Computed values

With BEEF-vdW, we obtain for PdYLiGe (space group F$\bar{4}$3m) a cell volume per atom of 17.6 A^3/atom.
Calculations on CuInLa$_2$Si$_2$ (space group P$\bar{6}$m2) with GGA-PBEsol yield a cell volume per atom of 22.7 A^3/atom.
With OFR2, we obtain for AuHf$_4$C$_2$P (space group P$\bar{6}$m2) a cell volume per atom of 15.5 A^3/atom.
Calculations on HfPbSe$_3$ (space group P$\bar{1}$) with GGA-PBEsol yield a cell volume per atom of 26.9 A^3/atom.
With DFT-LDA, we obtain for Hf$_2$S$_3$ (space group R$\bar{3}$m) a cell volume per atom of 19.0 A^3/atom.
With GGA-PBEsol, we obtain for Al$_2$Ga$_2$N$_3$As (space group Pm) a cell volume per atom of 13.2 A^3/atom.
With r²SCAN, we obtain for potassium aluminate (space group I$\bar{4}$2d) a cell volume per atom of 14.4 A^3/atom. Experimentally, KAlO2 (Pbca) has a volume of 14.35 Å³/atom (300 K, diffraction).
With GGA-PBEsol, we obtain for LiYSe2 (space group P4/mmm) a cell volume per atom of 22.3 A^3/atom.
With HSE, we obtain for lithium tetrafluoroaurate (space group I4/mcm) a cell volume per atom of 12.7 A^3/atom. As measured, LiAuF4 (C2/c) has a volume of 12.22 Å³/atom (diffraction).
With r²SCAN, we obtain for ZnAuIrZr (space group I$\bar{4}$m2) a cell volume per atom of 16.4 A^3/atom.
Calculations on La$_2$Pd$_2$PBiO$_2$ (space group P4mm) (P = 2.5 GPa) with HSE yield a cell volume per atom of 19.0 A^3/atom.
With HSE, we obtain for Sc2Rh6B (space group Fm-3m) a cell volume per atom of 13.9 A^3/atom.
Calculations on Ba2HoSbO6 (space group Fm-3m) (-1.5% biaxial strain in the (001) plane) with PET-OMat-S (machine-learned potential) (remark: not the ground state) yield a cell volume per atom of 15.0 A^3/atom.
With r²SCAN, we obtain for CaCu2O3 (space group Pmmn) a cell volume per atom of 12.2 A^3/atom.
Calculations on Zn3BiClI2 (space group Pm) with B1WC yield a cell volume per atom of 31.9 A^3/atom.
Calculations on CuAu2In (space group P4/mmm) with GGA-PBEsol yield a cell volume per atom of 16.6 A^3/atom.
Calculations on Ag$_3$SO$_4$F (space group P$\bar{4}$3m) (P = 8 GPa) with HISS yield a cell volume per atom of 12.8 A^3/atom.
With r²SCAN, we obtain for Ag$_3$CrTe$_4$ (space group P$\bar{4}$3m) a cell volume per atom of 33.7 A^3/atom.
Calculations on zirconium germanate (space group Cmmm) ((010) biaxial strain, ε = -0.8%) with rigid-ion Morse (force field) yield a cell volume per atom of 10.9 A^3/atom. As measured, unstrained ZrGeO4 (I41/a) has a volume of 10.41 Å³/atom (diffraction).
Calculations on double perovskite TiLa$_2$MgO$_6$ with SevenNet-l3i5 (machine-learned potential) yield a cell volume per atom of 12.5 A^3/atom. In experiments on TiLa2MgO6 (P21/c), the volume is 12.10 Å³/atom (diffraction).
With HISS, we obtain for Pb$_2$Pt$_2$Al$_4$CaSr (space group Amm2) a cell volume per atom of 22.1 A^3/atom.
Calculations on Rb2SrCd2S4 (space group C2/m) (-2% biaxial strain in the (001) plane) with PET-OMAD-S (machine-learned potential) yield a cell volume per atom of 27.1 A^3/atom.
Calculations on Al$_3$In$_2$AuSc$_3$ (space group P$\bar{6}$2m) with PET-OMAD-S (machine-learned potential) yield a cell volume per atom of 19.5 A^3/atom.
Calculations on CuAg$_4$ (space group Fmmm) with GGA-PBEsol yield a cell volume per atom of 15.6 A^3/atom.
With MACE-MPA-0 (machine-learned potential), we obtain for MoNbTa$_4$ (space group Amm2) a cell volume per atom of 17.8 A^3/atom.
Calculations on RhIrBaC$_2$ (space group I$\bar{4}$m2) with r2SCAN-L yield a cell volume per atom of 16.3 A^3/atom.
Calculations on InAlTi$_6$N$_2$ (space group Fm$\bar{3}$m) with DFT-LDA yield a cell volume per atom of 13.6 A^3/atom.
With PET-MAD-S 1.6+D3(BJ) (machine-learned potential), we obtain for InHSe (space group P-1) a cell volume per atom of 23.8 A^3/atom.
With r²SCAN, we obtain for Ba$_3$GeS$_4$O (space group R3m) a cell volume per atom of 28.8 A^3/atom.
With rMS-RPBEl, we obtain for calcium indate (space group P2$_1$/m) a cell volume per atom of 14.7 A^3/atom.
With r²SCAN, we obtain for Ir2CuPtAl4 (space group C222) a cell volume per atom of 13.7 A^3/atom.
Calculations on NaSbTe$_2$ (space group P4mm) with sX-LDA yield a cell volume per atom of 29.8 A^3/atom.